Calculated properties

## GdScGe (space group Pnma, No. 62)
r2SCAN results
crystal density: 6.48 g/cm3
energy above the convex hull of competing phases: -69 meV atom⁻¹
cohesive energy per atom: 4.84 eV atom⁻¹
N(EF): 0.34 per eV per atom

## CsBaGa2Sn2 (space group P63/mmc, No. 194)
r2SCAN results
incompressibility: 29 GPa

## GdZn2 (space group P6/mmm, No. 191)
PBE results
calculated bandgap: 0.0 eV

## CaCuOF (space group P4/nmm, No. 129)
r2SCAN results
V/N: 12 Å³ per atom

## EuGeSbO6 (space group P312, No. 149)
the Hubbard-I limit (on PBEsol, with multiplets scaled to measurement) results
ΔCT (occupied bands → 4f states): 3.3 eV
valency of the lanthanide ion within Hubbard-I: 3

## Ca2SiO4 (space group Fd-3m)
r2SCAN results
total magnetic moment per atom: 0.0 μB/atom

## HgFeI4 (space group I-4)
r2SCAN+U+rVV10 results
crystal density: 5.44 g/cm3
energy above the convex hull of competing phases: 23 meV atom⁻¹

## cubic SrMoO3 (space group Pm-3m)
r2SCAN results
highest magnetic moment on any atom: 0.78 μB
spontaneous magnetization: 0.00 T
magnitude of the spin polarisation P at the Fermi energy: 0.0 %

## Cs9GdTe6 (space group Cm, No. 8)
PBE results
V/N: 63 Å³ per atom

## Mn2PN3 (space group Cmc21, No. 36)
r2SCAN+rVV10 results
highest magnetic moment on any atom: 3.75 μB
spontaneous magnetization: 0.00 T
FM stabilisation energy against the most favourable competing order: -331 meV per magnetic atom

## LiBaAsP6 (space group R3)
HSE06 results
calculated bandgap: 2.6 eV

## Na5Mn4Fe2Sb6 (space group P1, No. 1)
r2SCAN results
V/N: 25 Å³ per atom

## Ba2Pb (space group Fm-3m)
r2SCAN+rVV10 results
incompressibility: 20 GPa

## Ti2SnS5 (space group C2/m, No. 12)
r2SCAN+rVV10 results
calculated bandgap: 0.4 eV

## Gd2AlGe2H (space group P4/mbm, No. 127)
r2SCAN results
V/N: 18 Å³ per atom

## Na2Co5O10 (space group C2/m, No. 12)
r2SCAN+U results
total magnetic moment per atom: 0.0 μB/atom

## Ta5B6 (space group Cmmm)
r2SCAN results
total magnetic moment per atom: 0.0 μB/atom

## DyMg7 (space group P4/mmm, No. 123), spin-unpolarized
PBE results
modulus of rigidity (G): 22 GPa
Young's modulus (Y): 56 GPa

## CsCdAuTe2 (space group Cmme, No. 67)
r2SCAN+rVV10 results
formation energy: -0.7 eV atom⁻¹

## cubic Cs2AgSbBr6
HSE06 results
calculated bandgap: 1.5 eV
measured: band gap = 1.64 eV (double perovskite, indirect)

## CsAlI4 (space group I41/amd, No. 141)
HSE06 results
calculated bandgap: 4.3 eV

## Mg2Cd2SeS3 (space group P-4m2, No. 115)
r2SCAN+rVV10 results
V/N: 24 Å³ per atom

## monoclinic Ga2S3 (space group Cc, No. 9)
HSE06 results
calculated bandgap: 3.0 eV
measured: band gap = 3.2 eV

## Pd2In (space group Pnma)
the RPA on formation and cohesion (on PBEsol's orbitals) results
atomisation energy per atom within the random phase approximation (RPA): 3.73 eV atom⁻¹